Task: estimate the WC result for Sr₂SnO₄ (Cmce, orthorhombic).
Answer: calculated widest gap near the Fermi level 3.010 eV and calculated gap between filled and empty levels 3.010 eV
Experimentally, Sr2SnO4 (Cmce) has an optical gap of 4.6 eV (roughly, at an unstated temperature, by optical absorption).

Task: estimate the r²SCAN+rVV10 result for HfPtSe₂Te₂ (P3̄m1, trigonal).
Answer: lattice constant a 3.818 Å and lattice constant c 12.08 Å